Computed values

When GeSnO4 (C2) is calculated with PBEsol, the computed smallest direct gap is 2.484 eV. We ran MACE-MPA-0 (machine-learned potential) on GaInSbAs (Pmm2) and found that its volume is 29.8 Å³ per atom. When L10 VIr (P4/mmm) is calculated with r2SCAN, the bulk modulus is 297 GPa. We ran r2SCAN on Ta2Mn3Al intermetallic (Cmmm) (-2.4% biaxial strain in the (001) plane) and found that its net moment is 0.31 μB per atom. We ran PET-OMat-S (machine-learned potential) on Cr13Sn3 intermetallic (Pm-3m) and found that its bulk modulus is 110 GPa. In experiments on PtFe3 (Pm-3m), the saturation moment per atom is 2.2 μB (Cu3Au (L1_2) type, ordered, extrapolated to 0 K, magnetization). When L12 PtFe3 (Pm-3m) is calculated with PBEsol, the net moment is 2.03 μB per atom. When Au2InGa2 intermetallic (P63/mmc) (+3% uniaxial strain along [0001], other dimensions held) is calculated with LAK, the density of states within about 0.2 eV of the Fermi level is 0.302 states/eV per atom. We ran SCAN on Nb2PtPd3 intermetallic (Pmm2) (remark: doubtful: it includes the strain energy of another functional's geometry) and found that its energy of formation is -0.58 eV per atom. When Tl2SbBi (P-4m2) is calculated with r2SCAN, the elastic Debye temperature is 124.9 K. When GaAlSSe2 (P1) is calculated with vdW-DF-cx (remark: doubtful: it includes the strain energy of another functional's geometry), the energy relative to the Pmm2 order is 1.062 meV/atom. We ran HSE06 on NaSnPO5 (C2/c) and found that its volume is 12.1 Å³ per atom. We ran HSE06@PBE on HfSi2O6 (C222) and found that its computed smallest direct gap is 6.982 eV. We ran LDA on Au2LiSb (P4/mmm) (remark: doubtful: it relaxed to a cell whose proportions differ from the given one's by over 8%) and found that its volume is 17.8 Å³ per atom. When the potassium silver chloride K2AgCl (Cmcm) is calculated with SevenNet-0 (machine-learned potential) (remark: doubtful: it relaxed to a cell whose proportions differ from the given one's by over 8%), the shear modulus (Hill average) is 6.05 GPa, the Young's modulus (Hill average) is 15.21 GPa, the Poisson's ratio (Hill average) is 0.258, the longitudinal speed of sound in a polycrystal is 2.756 km/s, the transverse speed of sound in a polycrystal is 1.574 km/s and the elastic Debye temperature is 155.3 K. We ran PET-OMAD-S (machine-learned potential) on the magnesium mercury lead selenide MgHg2Pb2Se5 (I-4m2) and found that its lowest optical phonon at the zone centre (negative if imaginary) is -28.88 cm⁻¹. We ran PET-OMat-S (machine-learned potential) on WFe5 intermetallic (P-62m) and found that its elastic constant C44 is 73.00 GPa, its Poisson's ratio (Hill average) is 0.217, its longitudinal speed of sound in a polycrystal is 4.369 km/s, its transverse speed of sound in a polycrystal is 2.627 km/s and its elastic Debye temperature is 385.1 K. We ran PBE0-1/3 on NiLaBaSbO6 (Cm) and found that its net moment is 0.20 μB per atom. We ran SevenNet-l3i5+D3(BJ) (machine-learned potential) on SiO2 (I41/amd) and found that its energy relative to the Pa-3 structure is -260.8 meV/atom. We ran r2SCAN+D3(BJ) on Pt3SnS4Se4 (P3m1) (at 0.5 GPa) and found that its lattice constant a is 3.660 Å, its lattice constant c is 21.41 Å, its density is 7.673 g/cm³, its mean distance to the nearest neighbour is 2.493 Å, its shortest distance from S to its first shell of neighbours is 2.411 Å and its longest distance from S to its first shell of neighbours is 2.571 Å. When the barium copper oxide Ba2CuO3 (Immm) is calculated with LDA, the reflectance at 589 nm is 15.34 %, the refractive index at 589 nm is 2.181, the extinction coefficient at 589 nm is 0.431, the refractive index at 193 nm is 2.200 and the extinction coefficient at 193 nm is 0.699. We ran r2SCAN on Sn3MgC4N8 (R-3m) and found that its elastic Debye temperature is 346.0 K. When CrFe5Al2 intermetallic (I4/mmm) (-1.2% uniaxial strain along [001]) is calculated with r2SCAN (remark: doubtful: it relaxed to a cell whose proportions differ from the given one's by over 8%), the net moment is 1.52 μB per atom. We ran HSE06 on RhCo2Ni2Al5 intermetallic (P4/mmm) and found that its computed band gap is 0.00 eV. We ran BEEF-vdW on RuPt3 intermetallic (P4/nmm) (at 2.5 GPa) and found that its volume is 15.3 Å³ per atom. When Fe7Ni2 intermetallic (P-3m1) (+1.2% biaxial strain in the (0001) plane) is calculated with PBEsol, the strain normal to the (0001) plane is -0.673 %. When SnSiAs2 (I-42d) is calculated with PET-MAD-S 1.6 (machine-learned potential), the energy of formation is 0.12 eV per atom. We ran HSE06+BSE on β-NaFeO2-type MgSiN2 (at 2 GPa) and found that its reflectance at 589 nm is 13.11 % and its refractive index at 589 nm is 2.135. When orthoenstatite-type MgGeO3 (-1.5% biaxial strain in the (001) plane) is calculated with PBEsol, the mean electron mass is 0.37 electron masses. Measurements on Sc2O3 (Ia-3) find a bulk modulus of 189 GPa (powder, equation of state). When Sc2O3 (P63/mmc) is calculated with MACE-MPA-0+D3(BJ) (machine-learned potential), the bulk modulus is 167 GPa. We ran r2SCAN on MgCd2Te3 (C2) (+4.5% shear strain between [100] and [010]) and found that its mean electron mass is 0.10 electron masses. We ran SCAN on YLi2SbS4 (I-4m2) and found that its volume is 20.4 Å³ per atom. We ran rigid-ion Morse (force field) on Ca2GeO4 (P21/c) (remark: without LO-TO splitting) and found that its top optical phonon is 892 cm⁻¹.